compound	space group	system	experiment	theory	remark	result
Nb11Os	Immm, orthorhombic	at 12 GPa	-	optPBE-vdW	-	density of states within about 0.4 eV of the Fermi level 1.053 states/eV per atom
Zr3TiO8	P-43m, cubic	+1.6% biaxial strain in the (001) plane, other dimensions held	-	SevenNet-l3i5 (machine-learned potential)	-	energy relative to the unstrained cell 8.134 meV/atom; mean in-plane stress, positive in tension 6.967 GPa
Li2CdI4	P-42m	-	-	r2SCAN+D3(BJ)-ATM	-	volume 36 Å³ per atom
CuAgAl2O4	I-4, tetragonal	-	-	MACE-MPA-0 (machine-learned potential)	doubtful: the cell and its end members may not have kept one structure	energy of mixing from AgAlO2 and CuAlO2 in the I-42d structure 21.43 meV/atom
Ni2In-type CaH2	P63/mmc	started as Cmcm	-	LDA	-	calculated smallest direct gap 1.863 eV
NaGaIn2Cl6	R-3, rhombohedral	-	-	r²SCAN	-	mean electron effective mass 0.71 electron masses
InGeSb	P213, cubic	-	-	HSE06	-	density of states within about 0.4 eV of the Fermi level 0.524 states/eV per atom
Be2SSe	I-42d, tetragonal	at 16 GPa	-	PBEsol	-	static dielectric constant 7
Ti2MoAl	Fm-3m, cubic	-	-	r²SCAN	-	density of states within about 0.2 eV of the Fermi level 0.656 states/eV per atom; mean Fermi velocity 3.315 10⁵ m/s; shear modulus (Hill average) 58.44 GPa; Young's modulus (Hill average) 156.1 GPa; elastic constant C11 222.5 GPa; elastic constant C12 125.9 GPa
La4TeSe3At4	Cm, monoclinic	-	-	rVV10	-	shear modulus (Hill average) 8.09 GPa; Young's modulus (Hill average) 21.85 GPa; Poisson's ratio (Hill average) 0.351; hole mass (harmonic mean over directions) 0.548 m_e
LaPtAsO6	P312	-	-	HSE06	-	calculated band gap 4.3 eV
B3 titanium nitride	-	-	TiN (B1, Fm-3m): Debye temperature 636 K (calorimetric, computed per mole of metal atoms only, low-temperature specific heat); TiN (Fm-3m): longitudinal speed of sound 9.4 km/s (Brillouin scattering), transverse speed of sound 5.72 km/s (Brillouin scattering)	PBEsol	-	longitudinal speed of sound in a polycrystal 8.688 km/s; transverse speed of sound in a polycrystal 4.409 km/s; elastic Debye temperature 646.3 K
CrIrTe	Cmcm, orthorhombic	+2.4% shear strain between [010] and [001]	-	HSE06+D3(BJ)	-	calculated band gap 0.0 eV
Ti2W3	R-3m, rhombohedral	-	-	EAM (force field)	-	volume 17 Å³ per atom
Li2GeSe3	Imm2, orthorhombic	-1% biaxial strain in the (001) plane	-	rSCAN	-	volume 23 Å³ per atom
In3AlAs4	P3m1, trigonal	+1.5% biaxial strain in the (0001) plane	-	HSE06	-	calculated smallest direct gap 0.750 eV; energy relative to the unstrained cell 4.958 meV/atom; mean in-plane stress, positive in tension 1.916 GPa
CuInSe2	R3m	-	-	LDA	-	density of states within about 0.2 eV of the Fermi level 0.122 states/eV per atom
Co3NiFe4	Im-3m	-	-	PBEsol	-	formation energy 0.0 eV per atom
In2GaTe2Se	P-3m1, trigonal	+3% biaxial strain in the (11-20) plane, other dimensions held	-	HSE06	doubtful	density of states within about 0.2 eV of the Fermi level 0.325 states/eV per atom
AgGaSSe	I212121	-	AgGaSSe (alloy, I-42d): band gap 2.33 eV (nanostructure, UV-vis absorption edge extrapolation)	CAM-B3LYP	-	calculated band gap 4.4 eV
AgTeO	P1, triclinic	-2% biaxial strain in the (001) plane	-	PBEsol	doubtful	static dielectric constant 20
InGa2Al3P6	P3m1	-	-	PET-OMat-S (machine-learned potential)	-	lowest optical phonon at the zone centre (negative if imaginary) 44.52 cm⁻¹; mean lattice thermal conductivity at 300 K 28.77 W/(m K); lattice thermal conductivity across the c axis at 300 K 33.86 W/(m K); lattice thermal conductivity along the c axis at 300 K 18.59 W/(m K); mean lattice thermal conductivity at 300 K with a single isotope of each element 29.13 W/(m K)
VCu7	Fm-3m	-	-	HISS	-	lowest optical phonon at the zone centre (negative if imaginary) 92.58 cm⁻¹
CsNaCdSe2	I-4m2, tetragonal	on the lattice of CsNaCdS2	-	DSH	-	calculated smallest direct gap 2.888 eV
double perovskite strontium aluminum tantalate	Fm-3m, cubic	at 10 GPa	-	PBEsol	-	volume 11 Å³ per atom
MgAgAl4	C2/m, monoclinic	+1.6% biaxial strain in the (001) plane	-	r²SCAN	-	density of states within about 0.2 eV of the Fermi level 0.348 states/eV per atom; mean in-plane stress, positive in tension 1.343 GPa
HfPS	P4/nmm, tetragonal	-	-	r²SCAN	doubtful	resistivity times mean free path, ρλ (along c) 76.52 10⁻¹⁶ Ω m²
Rh3Ir	Pm-3m, cubic	-1.5% uniaxial strain along [001]	-	PBEsol	-	lowest optical phonon at the zone centre (negative if imaginary) 159.6 cm⁻¹
AgAuIn2Te4	Fmm2, orthorhombic	-	-	PBEsol	-	longitudinal speed of sound in a polycrystal 1.964 km/s; transverse speed of sound in a polycrystal 0.954 km/s; elastic Debye temperature 99.31 K
Ba3SiSeS3O	R3m, rhombohedral	-	-	r²SCAN	-	highest zone-centre vibration of the computed cell 872.4 cm⁻¹; energy of mixing from Ba3SiS4O and Ba3SiSe4O in the R3m structure -4.918 meV/atom
rhombohedral KNbO3	R3m	-	KNbO3 (P4mm): volume 12.98 Å³/atom (diffraction)	TM	-	volume 13 Å³ per atom
Na2CaZnF6	Fm-3m, cubic	-	-	BEEF-vdW	-	formation energy -3.0 eV per atom